K2NaCo(CN)6 (P21/c): calculated and measured properties

Volume: expt.: 17.07 Å³/atom (296 K, diffraction) | calculated: DFT-r2SCAN 16.8 Å³/atom